Computed values

Task: estimate the r2SCAN+D3(BJ) result for 4H-gallium selenide (-2% uniaxial strain along [1-100]).
Answer: lowest optical phonon at the zone centre (negative if imaginary) 12.14 cm⁻¹

Task: estimate the PBEsol result for NiAuAg2 (space group R3m).
Answer: lowest optical phonon at the zone centre (negative if imaginary) 53.83 cm⁻¹

Task: estimate the HSE06 result for Ta2RhAl3 (space group P6_3/mmc).
Answer: lowest optical phonon at the zone centre (negative if imaginary) 75.71 cm⁻¹

Q: What does PBEsol give for CaMg2Pd3 (space group P4/mmm) (on the lattice of CaMg2Ag3)?
A: The lowest optical phonon at the zone centre (negative if imaginary) is 59.69 cm⁻¹.

Q: What does PBEsol give for Y3HfCu2 (space group P4/mmm)?
A: The lowest optical phonon at the zone centre (negative if imaginary) is 67.03 cm⁻¹.

Q: What does PBEsol give for IrPt (space group R-3m)?
A: The lowest optical phonon at the zone centre (negative if imaginary) is 63.23 cm⁻¹.

Task: estimate the HSE06 result for titanium (space group P6/mmm) (+1.5% uniaxial strain along [0001]).
Answer: lowest optical phonon at the zone centre (negative if imaginary) 129.2 cm⁻¹

Q: What does PET-OMat-S (machine-learned potential) give for TaCo2Sb2 (space group P-3m1)?
A: The lowest optical phonon at the zone centre (negative if imaginary) is 90.18 cm⁻¹.

Q: What does HSE06+D3 give for 1T-hafnium diselenide (space group P-3m1) (+0.8% uniaxial strain along [1-100])?
A: The lowest optical phonon at the zone centre (negative if imaginary) is 104.7 cm⁻¹.

Q: What does PBEsol give for Ti3Pt3SnSi2 (space group Imm2)?
A: The lowest optical phonon at the zone centre (negative if imaginary) is 99.18 cm⁻¹.

Task: estimate the r²SCAN result for RhPt2Sn2 (space group P-3m1).
Answer: lowest optical phonon at the zone centre (negative if imaginary) 43.53 cm⁻¹

Q: What does r²SCAN give for ilmenite-type ZnTiO3 (space group R-3) (+0.75% uniaxial strain along [0001])?
A: The lowest optical phonon at the zone centre (negative if imaginary) is 135.8 cm⁻¹, the mean electronic relative permittivity is 5.301, the long-wavelength refractive index (mean over directions) is 2.303 and the birefringence (extraordinary less ordinary index) is -0.219.

Task: estimate the GFN1-xTB (tight binding) result for W3MoS3Se5 (space group P3m1) (at 4.5 GPa).
Answer: lowest optical phonon at the zone centre (negative if imaginary) 23.55 cm⁻¹

Q: What does PET-OMat-S (machine-learned potential) give for WCoCu (space group Imm2)?
A: The lowest optical phonon at the zone centre (negative if imaginary) is 131.2 cm⁻¹.

Task: estimate the PET-MAD-S 1.6 (machine-learned potential) result for BaLa2Se3 (space group P-3m1) (+1.2% shear strain between [11-20] and [0001]).
Answer: lowest optical phonon at the zone centre (negative if imaginary) 69.02 cm⁻¹

Q: What does PET-OMat-S (machine-learned potential) give for CaAl2TiO6 (space group R-3)?
A: The lowest optical phonon at the zone centre (negative if imaginary) is 125.3 cm⁻¹, the mean lattice thermal conductivity at 300 K is 5.573 W/(m K), the lattice thermal conductivity across the c axis at 300 K is 6.708 W/(m K), the lattice thermal conductivity along the c axis at 300 K is 3.303 W/(m K) and the mean lattice thermal conductivity at 300 K with a single isotope of each element is 5.603 W/(m K).

Q: What does r²SCAN give for Sr4Ti3O10 (space group I4/mmm) (+0.8% biaxial strain in the (110) plane)?
A: The lowest optical phonon at the zone centre (negative if imaginary) is -53.93 cm⁻¹, the mean electronic relative permittivity is 5.098 and the long-wavelength refractive index (mean over directions) is 2.258.
When unstrained Sr4Ti3O10 (I4/mmm) is measured, the electronic permittivity is 4.7 (powder, infrared reflectivity fit).

Q: What does AM05 give for L12 TiPd3 (+1.5% biaxial strain in the (111) plane)?
A: The lowest optical phonon at the zone centre (negative if imaginary) is 133.2 cm⁻¹.

Q: What does PBEsol give for magnesium nitride (space group P6_3/mmc) (-2.25% biaxial strain in the (0001) plane, other dimensions held)?
A: The lowest optical phonon at the zone centre (negative if imaginary) is 135.9 cm⁻¹.

Task: estimate the PBEsol result for NbNi (space group P4/nmm).
Answer: lowest optical phonon at the zone centre (negative if imaginary) 161.7 cm⁻¹

Task: estimate the PBEsol result for MgZn2O3 (space group Immm).
Answer: lowest optical phonon at the zone centre (negative if imaginary) 137.9 cm⁻¹, mean lattice thermal conductivity at 300 K 11.17 W/(m K) and mean lattice thermal conductivity at 300 K with a single isotope of each element 11.32 W/(m K)

Q: What does HSE06 give for Si5C (space group P3m1) (at 2 GPa)?
A: The lowest optical phonon at the zone centre (negative if imaginary) is 105.3 cm⁻¹.

Q: What does PET-OMAD-S+D3(BJ) (machine-learned potential) give for Ca5Se4Te (space group I4/m)?
A: The lowest optical phonon at the zone centre (negative if imaginary) is 70.10 cm⁻¹.

Task: estimate the PBEsol result for kotulskite (palladium monotelluride).
Answer: lowest optical phonon at the zone centre (negative if imaginary) 76.27 cm⁻¹, resistivity from phonons at 300 K (in the basal plane) 28.52 μΩ cm, resistivity from phonons at 300 K (along c) 18.82 μΩ cm, electron-phonon coupling constant λ 0.814 and electrons' mean free path at 300 K 5.085 nm
In experiments on it, the resistivity is 61.7 μΩ cm (NiAs-type hexagonal, single crystal, 300 K, four-probe resistivity) and the electron–phonon coupling constant is 0.7 (polycrystal, by McMillan's formula, McMillan formula from Tc and a Debye temperature of 200 K).